r²SCAN run on Pd2Cu2InSn in I4mm, -0.8% biaxial strain in the (110) plane (remark: without LO-TO splitting) finished: highest phonon wavenumber at q = 0 (without LO–TO splitting) = 206 cm-1
r²SCAN run on In3Ga2P3As2 in Imm2, +2% biaxial strain in the (001) plane (remark: without LO-TO splitting) finished: highest phonon wavenumber at q = 0 (without LO–TO splitting) = 333 cm-1
r²SCAN run on Ti2Ni3Al in P4/mmm (remark: without LO-TO splitting) finished: highest phonon wavenumber at q = 0 (without LO–TO splitting) = 323 cm-1
r²SCAN run on Ga2Al2AsBi3 in P3m1, on the lattice of Ga2Al2AsSb3 (remark: without LO-TO splitting) finished: highest phonon wavenumber at q = 0 (without LO–TO splitting) = 333 cm-1
PET-OMAD-S (machine-learned potential) run on Hf3InN in Pmmm (remark: without LO-TO splitting) finished: highest phonon wavenumber at q = 0 (without LO–TO splitting) = 595 cm-1
HSE06+D3 run on HfZr3Br8 in R3m (remark: without LO-TO splitting) finished: highest phonon wavenumber at q = 0 (without LO–TO splitting) = 274 cm-1
GGA-PBEsol run on La3Bi6SbAs2 in C2/m, +1% biaxial strain in the (010) plane, other dimensions held (remark: without LO-TO splitting) finished: highest phonon wavenumber at q = 0 (without LO–TO splitting) = 136 cm-1
MACE-MPA-0 (machine-learned potential) run on NaICl2 in C2/c, +2% biaxial strain in the (001) plane, other dimensions held (remark: without LO-TO splitting) finished: highest phonon wavenumber at q = 0 (without LO–TO splitting) = 268 cm-1
PET-OMAD-S (machine-learned potential) run on Al5P2As2Sb in R3m (remark: without LO-TO splitting) finished: highest phonon wavenumber at q = 0 (without LO–TO splitting) = 423 cm-1
GGA-PBEsol run on BaCaCu2AsP in C2/m (remark: without LO-TO splitting) finished: highest phonon wavenumber at q = 0 (without LO–TO splitting) = 303 cm-1
MACE-MPA-0+D3(BJ) (machine-learned potential) run on Sr2LaNbO6 in C2/m (remark: without LO-TO splitting) finished: highest phonon wavenumber at q = 0 (without LO–TO splitting) = 730 cm-1
LDA run on RbAgCl2 in P4/nmm (remark: without LO-TO splitting) finished: highest phonon wavenumber at q = 0 (without LO–TO splitting) = 265 cm-1
r²SCAN run on 2H-SiC in P63mc (remark: without LO-TO splitting) finished: highest phonon wavenumber at q = 0 (without LO–TO splitting) = 847 cm-1; vs experimental value: SiC (3-layer polytype, F-43m): highest zone-centre phonon 795 cm⁻¹ (Raman)
rVV10 run on 2H-CrS2 (remark: without LO-TO splitting) finished: highest phonon wavenumber at q = 0 (without LO–TO splitting) = 487 cm-1
r²SCAN run on Au3AsTe4 in I-42m, +2.25% biaxial strain in the (001) plane (remark: without LO-TO splitting) finished: highest phonon wavenumber at q = 0 (without LO–TO splitting) = 167 cm-1
r²SCAN run on Li5PS in P4/mmm, -0.8% uniaxial strain along [001] (remark: without LO-TO splitting) finished: highest phonon wavenumber at q = 0 (without LO–TO splitting) = 493 cm-1
GGA-PBEsol run on Cd2Mg2STe2Se in Amm2 (remark: without LO-TO splitting) finished: highest phonon wavenumber at q = 0 (without LO–TO splitting) = 302 cm-1
GGA-PBEsol run on LaSc2Ga3 in P4/mmm, +1.6% biaxial strain in the (001) plane, other dimensions held (remark: without LO-TO splitting) finished: highest phonon wavenumber at q = 0 (without LO–TO splitting) = 219 cm-1
HSE run on YNaSSe in Cmm2, on the lattice of YAgSSe (remark: without LO-TO splitting) finished: highest phonon wavenumber at q = 0 (without LO–TO splitting) = 399 cm-1
HSE run on CaPb2SnTe4 in P2/m (remark: without LO-TO splitting) finished: highest phonon wavenumber at q = 0 (without LO–TO splitting) = 168 cm-1
GGA-PBEsol run on TiTaZn2 in P4/mmm (remark: without LO-TO splitting) finished: highest phonon wavenumber at q = 0 (without LO–TO splitting) = 258 cm-1
PET-OMat-S (machine-learned potential) run on GeSiC in P3m1, at 6 GPa (remark: without LO-TO splitting) finished: highest phonon wavenumber at q = 0 (without LO–TO splitting) = 748 cm-1
GGA-PBEsol run on InGaAl2N4 in I-4, -1.5% biaxial strain in the (001) plane (remark: without LO-TO splitting) finished: highest phonon wavenumber at q = 0 (without LO–TO splitting) = 718 cm-1
r2SCAN+D3(BJ) run on HfTa2Pt2S10 in C2/m, +1.5% biaxial strain in the (100) plane, other dimensions held (remark: without LO-TO splitting) finished: highest phonon wavenumber at q = 0 (without LO–TO splitting) = 370 cm-1